Simulation summary

crystal  space group  case  expt.  method  remark  result
GaAl3As2Sb2  R3m  neutral Ga-on-Sb antisite (next to 3 Al and 1 Ga), 32-atom cell, from the pure elements  -  LAK  doubtful: it includes the strain energy of another functional's geometry  defect formation energy 1.49 eV
PdCu₅Ag₃  Imm2  -  -  optB86b-vdW  doubtful: it includes the strain energy of another functional's geometry  formation enthalpy 0.04 eV/atom
ZnCr₂SnO₆  R3  -  -  r2SCAN  -  calculated largest energy gap near the Fermi level 2.300 eV; calculated energy gap between occupied and unoccupied states 2.300 eV
VCo₂NiSi₅  P3m1  (112̄0) facet, d_slab = 5.6 Å  -  HSE06  -  calculated Eg 0.00 eV
La₂Ni₂Ga  Cmmm  (100) facet, d_slab = 3.9 Å  -  PBEsol  -  workfunction 2.71 eV
MnFe₂Al  Fm3̄m  Zn substituting for Mn (Zn_Mn), substitution level 1/8  -  r2SCAN  not the ground state  electronic DOS in a window of about ±0.4 eV centered on the Fermi energy 0.930 states/eV per atom; maximum site-projected spin moment 2.841 μ_B
β-Ga₂O₃  C2/m  Hf substituting for Ga (Hf_Ga) (6-fold site), substitution level 1/12  undoped Ga2O3 (beta, monoclinic, C2/m): band gap = 4.85 eV  HSE06  -  calculated largest energy gap near the Fermi level 3.834 eV; calculated energy gap between occupied and unoccupied states 0.000 eV
SnI₂O₆F₂  P2₁  isolated sheet, number of layers: 2  -  rVV10  doubtful  E_vac − E_CBM 4.43 eV